DFT results

Within PBEsol, ZrTiSe4 (P4/mmm) is found to have a volume of 21.7 Å³ per atom. In experiments on ZrTiSe4 (P2/m), the volume is 23.13 Å³/atom (diffraction).

SnGe3SSe3 (Pm) (+3.6% strain applied along the [010] axis) was studied in LDA, where its volume equals 22.0 Å³ per atom.

Within PET-OMat-S (machine-learned potential), Al4P2AsSb (Pmm2) (3 GPa) is found to have a volume of 22.7 Å³ per atom.

Within WC, AgGeF6 (P-1) is found to have a volume of 12.6 Å³ per atom.

CsCrP2Te7 (C2) (+2% strain applied along the [100] axis) was studied in PBE, where its volume equals 40.4 Å³ per atom.

WMo4 (R-3m) was studied in PBEsol, where its volume equals 15.8 Å³ per atom.

PdNi3Ge2Si2 (Pm) (2.5 GPa) was studied in PBE, where its volume equals 13.6 Å³ per atom.

WMo3Te8 (Pmm2) was studied in rev-vdW-DF2, where its volume equals 25.4 Å³ per atom.

Within PBE+U, Cs4V2O7 (P6_3/mmc) is found to have a volume of 25.4 Å³ per atom.

cubic SrTiO3 (Pm-3m) was studied in PBEsol, where its volume equals 11.9 Å³ per atom. As measured, it has a volume of 11.91 Å³/atom (diffraction).

CrGaO3 (R32) ((0001) biaxial strain, ε = +1.5%) was studied in PBEsol, where its volume equals 9.8 Å³ per atom.

Within PBEsol, Ta2NbW2C5 (R-3m) (7.5 GPa) is found to have a volume of 10.5 Å³ per atom.

Within PBEsol, Au3In3N2Sb2 (P4mm) is found to have a volume of 20.1 Å³ per atom.

Within PBEsol, Ga2InBAs4 (Pm) is found to have a volume of 21.5 Å³ per atom.

Sr3Ti2SnO9 (P4/mmm) was studied in rigid-ion Morse (force field), where its volume equals 12.5 Å³ per atom.

Au4Cu2Pd3Sb3 (P3m1) was studied in PBE, where its volume equals 21.1 Å³ per atom.